{"compound": "LiTaO2", "space_group": "No. 194", "method": "DFT (r2SCAN)", "CBM effective mass [m₀]": 1.63}
{"compound": "MgB4", "space_group": "Pnma", "method": "DFT (r2SCAN)", "CBM effective mass [m₀]": 0.44}
{"compound": "Li5NI2", "space_group": "No. 71", "method": "LAK", "remark": "doubtful", "CBM effective mass [m₀]": 0.35}
{"compound": "C7H5NO5", "space_group": "No. 2", "method": "r2SCAN+D3(BJ)", "remark": "doubtful", "CBM effective mass [m₀]": 3.50}
{"compound": "monoclinic ScOF", "space_group": "No. 14", "system": "(001) biaxial strain, ε = -1%", "method": "DFT (PBEsol)", "CBM effective mass [m₀]": 2.28}
{"compound": "ordered BeHg0.5Zn0.5Te0.5Se1.5", "space_group": "No. 8", "method": "DFT (PBEsol)", "CBM effective mass [m₀]": 0.11}
{"compound": "ZnTe", "space_group": "F-43m", "method": "hybrid DFT (HSE06)", "CBM effective mass [m₀]": 0.11, "expt.": "electron mass 0.13 m_e"}
{"compound": "Zn3HgS3Se", "space_group": "Amm2", "method": "HSE12s", "CBM effective mass [m₀]": 0.17}
{"compound": "CCl3F3Ge", "space_group": "C2/m", "method": "DFT (LDA)", "CBM effective mass [m₀]": 2.09}
{"compound": "Cu3TaSe4", "space_group": "No. 121", "method": "vdW-DF2", "remark": "doubtful", "CBM effective mass [m₀]": 0.46}
{"compound": "Cd3Zn2Se4Te", "space_group": "Imm2", "method": "DFT (r2SCAN)", "CBM effective mass [m₀]": 0.10}
{"compound": "Y2SiCrO8", "space_group": "I-4", "system": "on the lattice of Y2SiMoO8", "method": "hybrid DFT (HSE06)", "CBM effective mass [m₀]": 2.91}